DFT results

Ir8 W1 (I4/mmm, #139) by PET-OMat-S (machine-learned potential) => V/N 14.7 Å³/atom
Pb4SiGe3 (R3m) by MS1 => V/N 29.9 Å³/atom
epsilon-Ti2N (P42/mnm, #136), -3% [001] uniaxial strain by DFT (r2SCAN) => V/N 12.1 Å³/atom [experimental value: unstrained Ti2N (P42/mnm): volume 12.37 Å³/atom (diffraction)]
Ag1 Cr1 K1 O4 (I-4, #82) by PET-MAD-S 1.6 (machine-learned potential) (remark: doubtful: it relaxed to a cell whose proportions differ from the given one's by over 8%) => V/N 19.7 Å³/atom
Ca2 Co2 N1 Si1 (Immm, #71), ε_biax = -1.5% in the (010) plane by DFT-PBEsol => V/N 15.8 Å³/atom
Ag3 Ba3 Ca1 Pd3 Sr2 (C2, #5), ε_biax = +2% in the (100) plane by hybrid DFT (HSE06) => V/N 32.3 Å³/atom
As2 Ba1 Ge1 O8 (C2/m, #12) by LAK => V/N 14.3 Å³/atom
γ-TeO2 (P212121) by DFT (r2SCAN) => V/N 15.8 Å³/atom [experimental value: volume 15.23 Å³/atom (diffraction)]
In1 N2 Sc1 (P-3m1, #164), P-3m1-ordered, unlike-pair fraction 25% by hybrid DFT (HSE06) => V/N 14.0 Å³/atom
Ne (P63/mmc, #194) by r2SCAN+D3(BJ) (remark: doubtful) => V/N 15.9 Å³/atom
C2 Ge1 Pb1 (P3m1, #156) by DFT (r2SCAN) => V/N 15.4 Å³/atom
Ca1 Hg1 K1 Sb1 (P-43m, #215) by DFT (r2SCAN) => V/N 31.4 Å³/atom